Simulation summary

Cr<sub>3</sub>MnSi<sub>4</sub> (space group R3, rhombohedral), +1.6% biaxial strain parallel to (0001); PBE (remark: doubtful); magnetization M: 0.4 μ_B/atom
rock-salt sodium bromide, under 4.5 GPa pressure; r2SCAN; conduction-band effective mass: 0.31 m0
NaLiCr2F8 (space group Immm), +1.6% biaxial strain in the (100) plane; PBEsol; cell volume per atom: 12 Å3/atom
Nb<sub>5</sub>O<sub>12</sub> (space group C2, monoclinic), (100) plane strained biaxially by +1.6%, remaining dimensions unchanged; PBE (remark: doubtful: the average over energy may be far from the value at the Fermi level itself, and can even change the other way); D(E) averaged from about 0.4 eV below to about 0.4 eV above E<sub>F</sub>: 0.266 states/eV per atom
MgCdPb<sub>2</sub>O<sub>4</sub> (space group P4mm, tetragonal); LDA; cell volume per atom: 16 Å3/atom
Co2Cu (space group P4/mmm); PET-OMat-S (machine-learned potential); formation enthalpy: 0.8 eV atom⁻¹
CeC3O6H3 (space group R3m), -2% biaxial strain in the (0001) plane; MACE-MPA-0 (machine-learned potential); cell volume per atom: 10 Å3/atom; vs experiment: unstrained CeC3O6H3 (R3m): volume = 10.49 Å³/atom (296 K, diffraction)
Pb2ZrTiO6 (space group P4mm); PBEsol (remark: doubtful: it includes the strain energy of another functional's geometry); formation enthalpy: -2.4 eV atom⁻¹
AuSn<sub>8</sub>Sb (space group C222, orthorhombic), +1.5% biaxial strain parallel to (001); PBE; first-shell Au bond distance (max.): 2.943 angstrom; relative change in the (001) interplanar spacing: -1.591 %
RbCr3NbO9 (space group Pmn21); PBE+U; cell volume per atom: 13 Å3/atom
rutile iron difluoride (space group P4<sub>2</sub>/mnm, tetragonal), +2% axial strain along [100] at fixed cross-section; r2SCAN0; magnetization M: 0.0 μ_B/atom; vs experiment: FeF2 (amorphous): saturation moment per atom = 1.3 μB (film, approximate; saturated at high field, below 21 K, magnetization)
GeSiCSn (space group R3m, rhombohedral); PBE; cell volume per atom: 19 Å3/atom
LaBiAl<sub>2</sub>O<sub>6</sub> (space group P4/nbm, tetragonal); MACE-MPA-0 (machine-learned potential); Γ-point frequency of the computational cell's topmost phonon branch: 711.2 cm^-1; energy per atom referenced to the I-42m atomic arrangement: 1.106 meV per atom
SnSi<sub>2</sub>O<sub>6</sub> (space group C2, monoclinic), in the TiSi<sub>2</sub>O<sub>6</sub> lattice; PBE+SOC; hole conductivity effective mass (directional harmonic mean): 2.984 m0
orthorhombic strontium tin oxide (space group Pnma, orthorhombic); RPBE; hole conductivity effective mass (directional harmonic mean): 2.041 m0
KNdTe<sub>2</sub> (space group R-3m, rhombohedral); HSE06; maximum atom-resolved spin moment: 2.878 μB
YInV<sub>2</sub>O<sub>8</sub> (space group I-4, tetragonal); r2SCAN; calculated smallest valence-to-conduction band gap at the same k-point: 2.446 eV
Fe<sub>2</sub>Ni (space group Fd-3m, cubic); PW91; magnetization M: 1.7 μ_B/atom
Co<sub>2</sub>AgCu<sub>2</sub> (space group R-3m, rhombohedral), +2.25% [0001]/[1-100] shear strain; PBEsol; mean nearest-neighbour distance: 2.470 angstrom; shortest center-to-vertex distance in the Ag coordination polyhedron: 2.584 angstrom; first-shell Ag bond distance (max.): 2.778 angstrom
CdZnSeTe (space group Pmm2); PBE; hole conductivity effective mass (directional harmonic mean): 0.138 m0
BiCuSeO (space group P4/nmm); PBE; cell volume per atom: 18 Å3/atom
GeSSe (space group Cc), -2% uniaxial strain along [001]; r2SCAN; calculated electronic band gap: 2.3 eV
CrNiAs (space group P-62m, hexagonal); PBE; cell volume per atom: 13 Å3/atom; vs experiment: volume = 13.09 Å³/atom (diffraction)
InB<sub>2</sub>N<sub>2</sub>P (space group Cm, monoclinic); SCAN (remark: doubtful: it includes the strain energy of another functional's geometry); formation enthalpy: -0.2 eV atom⁻¹